According to hybrid DFT (HSE06), a freestanding sheet of BiSbSe2Te has a computed band gap of 1.3 eV.
According to DFT-PBEsol, ordered Ba0.5Sr0.5HfO3 (Fm-3m) has a computed band gap of 3.6 eV.
At the r2SCAN+SOC level, GeTiO3 (P4mm) shows a computed band gap of 1.9 eV.
At the HSE06@PBE level, ordered Hf0.25Zr0.75O2 (P-4m2) (-1% uniaxial deformation along [110]) shows a computed band gap of 6.2 eV.
According to HSEsol, Ag2In2GeS6 (Cc) ([010]–[001] shear strain: +3.38%) has a computed band gap of 1.8 eV. Experimentally, unstrained Ag2In2GeS6 (Cc) has an optical gap of 1.96 eV (single crystal, 300 K).
At the hybrid DFT (HSE06) level, a freestanding sheet of germanium(II) oxide shows a computed band gap of 4.2 eV.
According to rev-vdW-DF2, Mo2PtSe2Te4 (P3m1) has a computed band gap of 0.0 eV.
According to TPSS, Tl5Cl4I (P4/mmm) has a computed band gap of 2.4 eV.
At the rev-vdW-DF2 level, WTiMo2Te8 (Pmm2) (-0.75% uniaxial deformation along [100]) shows a computed band gap of 0.0 eV.
At the HSE06@PBE level, CaMgS2 (R-3m) shows a computed band gap of 3.9 eV.
According to WC, a freestanding sheet of CdSnCl4 has a computed band gap of 3.0 eV.
According to rev-vdW-DF2, ordered Mg0.75Hg0.25Te (R3m) (in the unit cell of Cd3HgTe4) has a computed band gap of 0.6 eV.
According to HSE06@PBE, spinel CdIn2O4 (Fd-3m) (+2.4% biaxial strain in the (001) plane) has a computed band gap of 2.2 eV.
At the PBE0@PBE level, ZnWO4 (P2/c) (+2% biaxial strain in the (100) plane, other dimensions held) shows a computed band gap of 5.3 eV.
At the TASK level, YAl7N8 (P3m1) shows a computed band gap of 3.7 eV.
At the rSCAN level, NaCl-type sodium iodide shows a computed band gap of 4.4 eV. Experiment gives NaI (Fm-3m) a band gap of 5.86 eV.
According to HSE06+D3(BJ), Ga3P2As (P3m1) has a computed band gap of 2.1 eV.
At the DFT (r2SCAN) level, a freestanding sheet of ordered ScInSe0.5S1.5Te shows a computed band gap of 0.6 eV.
At the PBE0@PBE level, KLaSn2O6 (P4/mmm) (under an applied pressure of 7.5 GPa) shows a computed band gap of 4.4 eV.
At the HSE06@PBE level, LiBiO2 (R-3m) shows a computed band gap of 2.1 eV.
According to DFT-PBE, TiSnTe4 (P-3m1) has a computed band gap of 0.0 eV.
At the revPBE level, Ga3PAs2 (I-4m2) shows a computed band gap of 0.7 eV.
At the RPBE level, a freestanding sheet of ordered W0.5Mo0.5S2 (isotropic in-plane strain of -0.75%) shows a computed band gap of 1.8 eV.
According to DFT (r2SCAN), ordered ScTaAl1.5Ga0.5Si2 (C2) has a computed band gap of 0.0 eV.
At the revPBE level, ZnPbPSb (Pmm2) shows a computed band gap of 0.0 eV.
According to DFT-PBE, BaMgGe (F-43m) (remark: doubtful: the gap is so narrow that the bands may be crossed or inverted) has a computed band gap of 0.0 eV.
At the DFT (LDA) level, ordered Ga0.5Al0.5P0.5As0.5 (P3m1) ((0001)-plane biaxial strain: +1%, cell clamped out of plane) shows a computed band gap of 1.1 eV.
According to DFT-PBEsol, A15 Nb3Sb ((001)-plane biaxial strain: +1.6%, cell clamped out of plane) has a computed band gap of 0.0 eV. Measurements on unstrained Nb3Sb (Pm-3n) find a band gap of 0 eV (a metal, no gap).
According to DFT (r2SCAN), germanium monosulfide (Fm-3m) (in the unit cell of GeSe) has a computed band gap of 0.4 eV. In experiments on unstrained GeS (Pnma), the band gap is 1.8 eV (300 K).
According to r2SCANh, Pd3Nb2S8 (Pbam) (in the unit cell of Pd3Nb2Se8) (remark: doubtful: a control may not isolate what it is meant to, or may not be quite as described) has a computed band gap of 1.4 eV.
At the DFT-PBEsol level, MoAlN2 (P4/mmm) (on the lattice of MoVN2) shows a computed band gap of 0.0 eV.
According to PBE+D3(BJ), ordered Zn0.25Mg0.75O (P4mm) (remark: doubtful: the gap is so narrow that the bands may be crossed or inverted) has a computed band gap of 0.1 eV.